Computed values

- CdGeAs2, (110) film, about 8 Å thick (on the ordered crystal's own axes), with N for the outermost As: DFT (PBEsol) ionization energy 5.0 eV
- zirconium niobium nitride (ZrNbN2) (P-6m2), (11-20)-oriented surface, 6.1 Å slab: DFT (PBE) E_vac − EF 3.7 eV
- Zn4S3Se (Pmm2), Bi substituting for Se, 1 in 4: WC (remark: doubtful: the moment doesn't fit the electron count, so bands are partly filled on this k-mesh) net spin magnetic moment per cell 0.776 μ_B, largest local magnetic moment (spin contribution) 0.340 μ_B
- tetragonal BiOBr: PBE+D3(BJ) V/N 21 Å3/atom [experimental value: volume = 20.64 Å³/atom (diffraction)]
- zirconium titanium niobium nitride (ZrTiNb2N4) (C2/m), (010)-oriented surface, 6.3 Å slab: DFT (PBE) E_vac − EF 3.3 eV
- Hf1 O6 Pb1 Sr1 Ti1 (Pmmm): DFT (PBEsol) hole effective mass mh* harmonically averaged over directions 0.488 mₑ
- Hf3ZrO8 (P1): MACE-MPA-0+D3(BJ) (machine-learned potential) formation energy per atom -3.7 eV/atom
- CrSi2 (I4/mmm), Re substituting for Cr, 1 in 9: DFT (PBEsol) mean density of states in a window of roughly ±0.4 eV centred on EF 0.166 states/eV per atom
- cesium bromide (CsBr) (I4/mmm), neutral H_{i} defect, 32-atom simulation cell, -1.5% equibiaxial strain parallel to (001): DFT (PBE) computed widest DOS gap near the Fermi level EF 2.416 eV, computed electronic gap between occupied and empty levels 2.416 eV [experimental value: undoped CsBr (CsCl type, Pm-3m): band gap = 7.3 eV (mostly low-temperature values)]
- Al2CS (R3m): PBE0@PBE computed band gap 2.4 eV
- InAu7O4 (C2/m), neutral O interstitial, 36-atom cell: HSE06@PBE computed widest DOS gap near the Fermi level EF 0.850 eV, computed electronic gap between occupied and empty levels 0.850 eV
- C1 Si7 (P-43m), neutral Cu_{i} defect, 32-atom host supercell: DFT (PBE) (remark: doubtful) mean density of states in a window of roughly ±0.4 eV centred on EF 0.152 states/eV per atom
- HfTi3N4 (Pm-3m), neutral O interstitial, 32-atom cell, from the pure elements: DFT (PBE) (remark: doubtful: it includes the strain energy of another functional's geometry) formation enthalpy 1.4 eV
- lanthanum cobalt ruthenium oxide (La2CoRuO6) (P21/c), (010)-oriented surface, 8.6 Å slab: DFT (PBE) mean density of states in a window of roughly ±0.2 eV centred on EF 0.537 states/eV per atom, spin polarization near EF -91.90 %
- titanium niobium aluminum carbide (TiNbAlC) (P-6m2), (11-20)-oriented surface, 6.1 Å slab: r2SCAN meta-GGA E_vac − EF 3.3 eV
- L12 Ni3Pt(111), 4.2 Å slab: DFT (PBE) (remark: doubtful: it includes the strain energy of another functional's geometry) surface energy γ 1.7 J/m^2
- C1 Ge3 Si4 (P-43m), neutral O_{i} defect, 32-atom host supercell: optB88-vdW mean density of states in a window of roughly ±0.4 eV centred on EF 0.059 states/eV per atom
- ordered WSe1.75S0.25 (R3m), 2D slab, 1L nanosheet: PBE+D3(BJ) cleavage energy Ecl 0.6 J/m^2
- Co-Ag-Cu compound CoAgCu2 (P4/mmm): DFT (PBE) mean density of states in a window of roughly ±0.2 eV centred on EF 0.775 states/eV per atom, spin polarization near EF -66.59 %, largest local magnetic moment (spin contribution) 1.656 μ_B
- Pd (Fm-3m), (001) surface, 5.9 Å film: r2SCAN+SOC mean density of states in a window of roughly ±0.2 eV centred on EF 2.039 states/eV per atom
- Nb-Mo compound NbMo2 (P-3m1): r2SCAN+rVV10 (remark: doubtful: it includes the strain energy of another functional's geometry) formation energy per atom -0.1 eV/atom
- zirconium tin telluride (ZrSnTe4) (P2/m), neutral Te_{Sn} defect, 24-atom supercell, elemental reference states: r2SCAN meta-GGA (remark: doubtful: it includes the strain energy of another functional's geometry) formation enthalpy 0.7 eV
- Mg-W compound MgW, thin (100)-oriented layer, thickness ≈ 12 Å, In substituted for the outermost Mg: DFT (PBEsol) E_vac − EF 4.1 eV
- niobium platinum silicide (NbPt2Si3) (Pmc21), neutral V_{Si} defect (next to 1 Nb, 5 Pt and 2 Si), 24-atom supercell, elemental reference states: r2SCAN meta-GGA formation enthalpy 2.7 eV
- ordered HfSe1.2Te0.8 (P3m1), In_{Hf} defect (site 5 of 5), dopant: In, 6.67%: PBE+D3(BJ) mean density of states in a window of roughly ±0.4 eV centred on EF 0.231 states/eV per atom
- Cd1 Ge1 N2(11-20) (P3m1), 6.6 Å slab: DFT (PBEsol) computed band gap 0.2 eV
- ordered Zr0.5Ti0.5Si(010) (P21/m), 5.5 Å slab: DFT (PBEsol) E_vac − EF 3.9 eV
- indium gallium phosphide (InGa2P3) (Cm), neutral V_{Ga} defect, 30-atom host supercell: DFT (PBEsol) average nearest-neighbor outward relaxation at the defect site -0.219 Å, largest displacement of a host atom 0.286 Å
- Mg2Cd2Te3Se (C2): PBE+D3 formation energy per atom -0.7 eV/atom
- As1 Ga3 P2(010) (Imm2), 5.9 Å slab: DFT (PBE) avg. NN distance rNN 2.388 Å, slab thickness between the outermost nuclei 4.361 Å, minimum distance between any two atoms 2.357 Å
- Nb1 S3 Te1 W1 (P3m1), Se_{S} defect (site 2 of 3), site fraction 1/12: DFT (PBE) (remark: doubtful) mean density of states in a window of roughly ±0.4 eV centred on EF 0.513 states/eV per atom
- CuPt-ordered GaP0.5As0.5, neutral P_{Ga} defect (next to 1 Ga and 3 P), 28-atom supercell, elemental reference states: revPBE (remark: doubtful: it includes the strain energy of another functional's geometry) formation enthalpy 2.0 eV